[Vashishta (force field)] SiO2 [P6222] (remark: without LO-TO splitting): highest Γ-point phonon frequency = 592 cm-1; vs lab value: SiO2 (rutile (stishovite), P42/mnm): highest zone-centre phonon = 967 cm⁻¹ (Raman scattering)
[PBEsol] trigonal ZnSiN2 [P3m1, #156]: mass per unit volume = 4.825 g/cm^3, average nearest-neighbor distance ⟨d_NN⟩ = 1.781 angstrom, lattice parameter along the a axis = 3.044 angstrom, lattice constant c = 5.210 angstrom, average Zn-site bond length (4 nearest neighbors) = 1.974 angstrom
[PET-OMat-S (machine-learned potential)] orthorhombic ruthenium silicide Ru5Si3 [Pbam, #55], under biaxial strain of +1.6% in the (001) plane: strain-induced change in total energy = 6.432 meV atom⁻¹, mean in-plane normal stress in the tension-positive convention = 4.699 GPa
[LDA] cubic tin germanide SnGe [F-43m, #216]: transverse elastic wave velocity in the polycrystal = 2.525 km s⁻¹, elastic Debye temperature θ_D = 276.6 K
[PBEsol] tetragonal tungsten molybdenum oxide W3MoO12 [P4, #75], under biaxial strain of -3% in the (100) plane (remark: without LO-TO splitting): highest Γ-point phonon frequency = 1073 cm-1
[PW91] orthorhombic MgGeN2: electron effective mass = 0.25 m_e
[SCAN] rhombohedral PbGeSeTe [R3m, #160]: electron effective mass = 0.15 m_e
[PW91] tetragonal barium zirconium oxide BaZr3O6 [P4/mmm, #123] (remark: doubtful: the cells may be in different spin or electronic states, so their differences needn't come from the stated change): density of states within about 0.2 eV of the Fermi energy = 0.540 states/eV per atom
[r2SCAN+D3(BJ)] trigonal Al4Se3S [P3m1, #156], in the unit cell of Ga4Se3S: hole conductivity effective mass (directional harmonic mean) = 0.486 m_e
[PBE] SnCSiO6 [P2]: average C-site bond length (4 nearest neighbors) = 1.391 angstrom
[PBE] β-LiAl: mass per unit volume = 1.758 g/cm^3, average nearest-neighbor distance ⟨d_NN⟩ = 2.750 angstrom, lattice parameter along the a axis = 6.352 angstrom, average Al-site bond length (8 nearest neighbors) = 2.750 angstrom; vs lab value: density = 1.725 g/cm³ (δ, cubic), a = 6.376 Å
[PBE] orthorhombic vanadium platinum nickel silicide VPt2NiSi2 [Pmc21, #26], in the unit cell of VCo2NiSi2: average nearest-neighbor distance ⟨d_NN⟩ = 2.236 angstrom, average Pt-site bond length (4 nearest neighbors) = 2.295 angstrom
[PW91] cubic indium aluminum oxide InAlO3 [Pm-3m, #221]: density of states within about 0.2 eV of the Fermi energy = 0.271 states/eV per atom
[GW (G0W0@PBE)] NaLiNb2O4 [P-3m1]: computed E_g = 2.22 eV
[EAM (force field)] cubic Ti-Mo compound TiMo [Pm-3m, #221]: total energy with respect to the Cmme structure = 71.24 meV atom⁻¹
[PBE+D3(BJ)] trigonal VSnSe2S2 [P3m1, #156]: net magnetization = 0.17 μB/atom
[PBEsol] NiCO3 [R-3c], +1.5% shear strain between [11-20] and [1-100]: net magnetization = 0.00 μB/atom
[PBEsol] orthorhombic ZrSi2O6 [C222, #21]: mass per unit volume = 2.622 g/cm^3, average nearest-neighbor distance ⟨d_NN⟩ = 1.658 angstrom, lattice parameter along the a axis = 5.184 angstrom, b = 9.908 angstrom, lattice constant c = 6.004 angstrom, average Zr-site bond length (4 nearest neighbors) = 1.946 angstrom
[r2SCAN] rhombohedral Cs2FeS2O8 [R-3m, #166]: net magnetization = 0.00 μB/atom
[rev-vdW-DF2] α-PbSnF4 [P4/nmm]: lattice parameter along the a axis = 4.369 angstrom, lattice constant c = 10.19 angstrom, mass per unit volume = 6.864 g/cm^3, average nearest-neighbor distance ⟨d_NN⟩ = 2.300 angstrom; vs lab value: a = 4.22, c = 11.415 Å (tetragonal), density = 6.57 g/cm³ (tetragonal, X-ray density)
[PBE+D3(BJ)] HfSSe [C2/m]: cell volume per atom = 23.0 Å3/atom
[PBE] CoPtNi2Al4 [I4/mmm], -0.5% biaxial strain in the (001) plane: ε_⊥ (normal to the (001) plane) = 0.715 %
[LDA] hexagonal Nb2SSe3 [P-6m2, #187], under biaxial strain of +1% in the (0001) plane (remark: doubtful): density of states within about 0.4 eV of the Fermi energy = 0.720 states/eV per atom
[PBEsol] FeNiSbBr [P3m1]: net magnetization = 0.49 μB/atom